Calculated properties

Co8TaTi3 in R3m by revPBE => total magnetic moment per atom 0.16 μB/atom
Cu2PtCo in Pmmm, lattice parameters set to CoPtNi2 values by WC => total magnetic moment per atom 0.49 μB/atom
MnMgO2 in P3m1 by DFT (PBEsol) (remark: not the ground state) => total magnetic moment per atom 1.25 μB/atom
La2CoCuSb4 in P-4m2, +1.5% biaxial strain in the (001) plane, other dimensions held by WC (remark: doubtful) => total magnetic moment per atom 0.12 μB/atom
W5Co in Cmmm by DFT-LDA => total magnetic moment per atom 0.22 μB/atom
Mn2TeSe in R-3m, under +1.5% shear between [11-20] and [0001] by DFT (PBEsol) => total magnetic moment per atom 0.00 μB/atom
NiCuMnFe in Pmmm, lattice parameters set to FeMnPdNi values by DFT (PBE) => total magnetic moment per atom 1.78 μB/atom
Mn2CdTe3 in P-3m1 by DFT (PBEsol) => total magnetic moment per atom 0.00 μB/atom
CaPbCrNbO6 in F-43m by DFT (PBEsol) => total magnetic moment per atom 0.30 μB/atom
double perovskite WCoBa2O6, +1.5% isotropic strain within the (001) plane by DFT (PBEsol) => total magnetic moment per atom 0.30 μB/atom [experiment: unstrained WCoBa2O6 (Fm-3m): saturation moment per atom = 0.21 μB (in a saturating field, 1.6 K, pulsed-field magnetization)]
MnBaSb2 in I4/mmm, under uniaxial strain of +1.5% in the [110] direction, other dimensions fixed by HSE06 hybrid DFT => total magnetic moment per atom 0.00 μB/atom
Fe3NiB4 in Pm by WC => total magnetic moment per atom 0.31 μB/atom
GaPdCo in Pnma by DFT (PBE) => total magnetic moment per atom 0.00 μB/atom
FeKTe2 in C2/c, +1.5% isotropic strain within the (010) plane by DFT (PBEsol) => total magnetic moment per atom 0.00 μB/atom
Fe2RuGa in Fm-3m by DFT (PBE) => total magnetic moment per atom 1.31 μB/atom
VZrS4 in P-3m1, +1% isotropic strain within the (0001) plane by HSE06 hybrid DFT => total magnetic moment per atom 0.17 μB/atom